wurtzite ZnO, -1% (0001) biaxial strain by Tersoff (force field) => V/N 11.7 Å^3/atom; vs expt.: unstrained ZnO (P63mc): volume 11.90 Å³/atom (293 K, diffraction)
rock-salt ZrC in Fm-3m by r2SCAN => N(E) within ~0.2 eV of EF 0.133 states/eV per atom
Li2CN2 in I4/mmm, No. 139, shear strain of +3.6% between the [100] and [001] directions by HSE06@PBE => calculated electronic band gap 4.85 eV
TiMoGe2Si2 in F222, No. 22 by PBEsol => D_calc 6.660 g/cm³, average distance from each atom to its closest neighbor 2.538 angstrom, cell parameter a 4.776 angstrom, lattice constant b 8.397 angstrom, cell length c 8.587 angstrom, Mo-site bond length averaged over the 10 nearest neighbours 2.700 angstrom
wurtzite ZnS in P6_3mc, No. 186, -3% (0001) biaxial strain by r2SCAN => CBM effective mass 0.20 m_0; vs expt.: unstrained ZnS (P63mc): electron mass 0.28 m_e (experimental value quoted from Madelung's 1992 compilation)
wurtzite AlAs in P6_3mc, No. 186 by LDA (remark: doubtful) => CBM effective mass 0.31 m_0; vs expt.: AlAs (zincblende, F-43m): electron mass 0.35 m_e (300 K)
Al2CuAg in P2/m, No. 10 by PET-OMAD-S (machine-learned potential) (remark: without LO-TO splitting) => highest-frequency Γ mode without LO–TO splitting 365 cm⁻¹
NaN3 in R-3m, No. 166, P = 7.5 GPa by PBEsol+D3(BJ) => calculated minimum direct band gap 4.152 eV
Sr4TeS3 in Pm-3m, No. 221 by PET-OMAD-S (machine-learned potential) => Hill shear modulus 28.78 GPa, Hill Young's modulus EH 71.55 GPa, highest Gamma-point phonon wavenumber of the calculated cell 194.4 cm⁻¹, ΔH_mix relative to SrS (Fm-3m) and SrTe (Fm-3m) 80.21 meV/atom, Voigt-Reuss-Hill Poisson ratio ν_VRH 0.243, longitudinal acoustic velocity (polycrystalline average) 4.557 km/s
fcc Pb by PBEsol => K0 48 GPa; vs expt.: bulk modulus 45.8 GPa (293 K, typical value)
CaF2 in Fm-3m, at 10 GPa by PBEsol => V/N 12.1 Å^3/atom; vs expt.: CaF2 (Fm-3m) at ambient pressure: volume 13.59 Å³/atom (diffraction)
CaRh2P2 in I4/mmm by PBE => N(E) within ~0.2 eV of EF 0.568 states/eV per atom
Ag2CuCo in Fm-3m, No. 225 by PET-OMat-S (machine-learned potential) => ΔHf 0.36 eV atom⁻¹
B1 RbI, P = 2 GPa by PET-OMAD-S (machine-learned potential) => V/N 42.5 Å^3/atom; vs expt.: RbI (Fm-3m) at ambient pressure: volume 49.21 Å³/atom (diffraction)
α-MgH2 by PBEsol => V/N 10.0 Å^3/atom; vs expt.: volume 10.27 Å³/atom (diffraction)
NiW3 in Pm-3m, No. 221 by PBEsol => D_calc 17.61 g/cm³, average distance from each atom to its closest neighbor 2.730 angstrom, cell parameter a 3.861 angstrom, W-site bond length averaged over the 12 nearest neighbours 2.730 angstrom